Computed values

Q: What does DD-r²SCANH give for monoclinic LiVO3 in C2/c?
A: The theoretical energy gap is 5.9 eV.
Experiment gives it a band gap of 3.1 eV (powder, 295 K, diffuse reflectance).

Task: estimate the derived from AMSET without the carriers' screening of phonons (r²SCAN's bands fitted to HSE06's, with spin-orbit coupling), and from the phonons' Boltzmann equation (r²SCAN) result for Al2CS in I-42d.
Answer: peak n-type ZT at 900 K with the lattice thermal conductivity scaled from 300 K 0.053

Q: What does r²SCAN, harmonic give for VBO4 in I-4?
A: The min. optical phonon freq. at Γ (DFT-r2SCAN, neg. if imag.) is 117 1/cm, the highest zone-centre mode frequency from r²SCAN, neglecting LO–TO splitting is 1068 1/cm, the DFT (r2SCAN) frequency of the lowest-lying period-doubling lattice mode (imaginary taken as negative) is -14 1/cm and the maximum phonon frequency (r2SCAN) is 1130 1/cm.

Task: estimate the isotropic Eliashberg theory in r²SCAN result for Ga4Se3S2 in C2/m.
Answer: superconducting critical temperature Tc from the isotropic Eliashberg equations 1.9 K

Task: estimate the Boltzmann equation in PET-MAD, on a structure that the potential relaxed and DFT didn't result for CaTi(BO3)2 in R-3 (temperature: 300).
Answer: off-diagonal fraction κOD/κL at 300 K (phonon Boltzmann transport, MLFF) 4.72 %, relative weight of the four-phonon channel in the scattering of phonons that carry heat, from MLIP-based Boltzmann transport at 300 K 5.2 %, phonon mean free path at 50% cumulative lattice thermal conductivity at 300 K (BTE, machine-learning potential) 20.5 nm, lattice contribution to the a-axis thermal conductivity at 300 K (MLFF + BTE) 9.81 W/mK, lattice thermal conductivity along the b axis at 300 K from the Boltzmann transport equation with a machine-learning potential 9.81 W/mK and MLIP-based BTE lattice thermal conductivity along c at 300 K 6.59 W/mK

Q: What does Boltzmann equation in r²SCAN give for Cu2InBS4 in I-4?
A: The wave-like tunneling fraction of the lattice thermal conductivity at 300 K from the Boltzmann transport equation with r2SCAN is 3.43 %, the ratio of largest to smallest principal lattice thermal conductivity at 300 K from the phonon Boltzmann equation at the r²SCAN level is 1.03, the r2SCAN BTE phonon thermal conductivity κph in the direction of poorest heat conduction at 300 K is 4.26 W/mK, the average phonon broadening relative to mode frequency at 300 K from the BTE with the r2SCAN functional is 3.57 % and the average lattice thermal conductivity at 300 K (r2SCAN) is 4.34 W/mK.

Q: What does r²SCANh, of the electrons alone, at long wavelengths give for kesterite Cu2ZnSiS4?
A: The n_max − n_min is 0.018 and the n is 2.495.

Q: What does r2SCAN give for Sr3Nb5O15 in C2/m?
A: The theoretical energy gap is 0.0 eV.

Q: What does HSE06 give for PbHo2O2 in Cmcm?
A: The ρ_calc is 9.27 g cm⁻³ and the energy above the convex hull of competing phases is -39 meV/atom.

Task: estimate the HSE06 result for La2MgSnO6 in P2_1/c.
Answer: theoretical direct band gap 6.02 eV

Q: What does AMSET without the carriers' screening of phonons (r²SCAN's bands fitted to HSE06's, with spin-orbit coupling) give for Lu2UO6 in P2/c (temperature: 900, bands: hse06, carriers: electrons, doping: 19)?
A: The AMSET-calculated electron mobility μe at 900 K is 0.0 cm²/Vs, the AMSET-calculated n-type mobility at 900 K along the axis with the second-highest mobility is 0.0 cm²/Vs, the Fröhlich scattering fraction for electrons in the impurity-free crystal at 900 K is 98 %, the polar optical phonon scattering rate of electrons in the pure crystal at 900 K is 758.4 per ps, the electron mobility at n = 10¹⁹ cm⁻³ and 900 K (AMSET) is 0.0 cm²/Vs and the AMSET n-type conductivity at 900 K for n = 10¹⁹ cm⁻³ is 0.00 S/cm.

Q: What does r²SCAN with the gap of HSE06, with independent particles give for alpha-LaB3O6?
A: The extinction coefficient k of the film at 365 nm is 0.00 and the refractive index n of the film at 365 nm is 1.74.

Task: estimate the r2SCAN result for Sc6Mg2N in Fm-3m.
Answer: volume 21 Å3/atom

Q: What does r²SCAN+rVV10 give for CaTi2SnO6 (100) in Pmc2_1?
A: The E_surf is 0.7 J/m².

Q: What does Ziman's formula (on r²SCAN's electron-phonon coupling, with PBEsol's spin-orbit correction) give for Sc3ReO in C2/m?
A: The (1/ρ)(dρ/dT) of the phonon-limited resistivity at 300 K in r2SCAN with any SOC correction is 0.392 % per K.

Task: estimate the r²SCAN+rVV10 result for Ca2Pd3 (001) in Immm.
Answer: E_surf 1.1 J/m²